Simulation summary

compound; space group; system; functional; remark; electron work function [eV]; experiment
MgNSe3; R-3, #148; nanosheet, 2 layers; PBE+D3(BJ); -; 5.3; -
(11-20)-oriented CoPtSi4 surface; R-3m, #166; 3.9 Å film; PBE; -; 4.7; -
(11-20)-oriented TaNbC2 surface; P-6m2, #187; 9.2 Å film; PBE; -; 3.9; -
HfWC; P3m1; (11-20) surface, 4.6 Å film; PBEsol; -; 3.6; -
rhombohedral graphite (C); R-3m; sheet, 3 layers; rev-vdW-DF2; doubtful; 4.5; C (graphene, P63/mmc): work function 4.6 eV (monolayer)
CoPdNi; P3m1; (11-20) surface, 5.3 Å film; r2SCAN; -; 4.4; -
TaNbN; P3m1; (11-20) surface, 4.6 Å film; r2SCAN; -; 3.5; -
(100)-oriented Ti2Mo2CN surface; Imm2, #44; 6.3 Å film; PBEsol; -; 3.8; -
(001)-oriented rock-salt HfC surface; -; 13.9 Å film; r2SCAN; -; 4.1; HfC (Fm-3m): work function 4.63 eV
(11-20)-oriented PbCdTe2 surface; R-3m, #166; 6.6 Å film; LDA; -; 4.8; -
HfTaSe4; -; Bi_{Se} center (next to 2 Hf and 1 Ta) in a sheet, 6.25% Bi; LDA; doubtful; 5.2; -
(11-20)-oriented PdNi surface; R-3m, #166; 5.3 Å film; PBEsol; -; 4.8; -
W2Ag; P-3m1; (11-20) surface, 6.9 Å film; LDA; -; 4.9; -
(10-10)-oriented NiAl surface; R-3m, #166; 6.2 Å film; RPBE; -; 4.2; NiAl (CsCl structure (B2), Pm-3m): work function 4.81 eV ((110) face, photoemission low-energy cutoff)
(010)-oriented PdNiGeSi surface; Pmc21, #26; 11.9 Å film; PBE; -; 4.2; -
TaW; -; (100)-oriented film, about 11 Å thick, with Ti for the outermost Ta; LDA; -; 4.0; -